Computed values

Q: What does PBEsol give for PbCdSe2 [R-3m, No. 166]?
A: The elastic stiffness c33 is 86.57 GPa, the elastic stiffness c44 is 30.23 GPa, the Poisson's ratio (Hill) is 0.325, the longitudinal acoustic velocity (polycrystalline average) is 3.486 km s⁻¹, the isotropic aggregate VS is 1.773 km s⁻¹ and the Debye temperature from elastic constants is 201.7 K.

Q: What does PBE give for t-selenium?
A: The elastic stiffness c33 is 70.31 GPa, the elastic stiffness c44 is 11.84 GPa and the Poisson's ratio (Hill) is 0.225.
In the lab, Se (P3121) shows a C33 of 74.1 GPa, a C44 of 14.9 GPa (hexagonal, single crystal, 300 K) and a Poisson's ratio of 0.27.

Task: estimate the PBE+D3(BJ) result for wurtzite cadmium selenide.
Answer: elastic stiffness c33 79.20 GPa, elastic stiffness c44 10.04 GPa, Poisson's ratio (Hill) 0.393, longitudinal acoustic velocity (polycrystalline average) 3.494 km s⁻¹, isotropic aggregate VS 1.466 km s⁻¹ and Debye temperature from elastic constants 160.9 K
Experiment gives it a C33 of 83.6 GPa (hexagonal, single crystal, constant electric field), a C44 of 13.15 GPa (single crystal, 300 K), a Poisson's ratio of 0.38 (polycrystal, 295 K, from pulse-echo speeds of sound), a longitudinal speed of sound of 3.86 km/s (single crystal, 300 K, piezoelectrically active mode), a transverse speed of sound of 1.622 km/s (polycrystal, 295 K, ultrasonic pulse-echo) and a Debye temperature of 180 K.

Q: What does PBEsol give for BaSrHfSnO6 [P4/nmm, No. 129]?
A: The elastic stiffness c33 is 327.2 GPa and the elastic stiffness c44 is 87.91 GPa.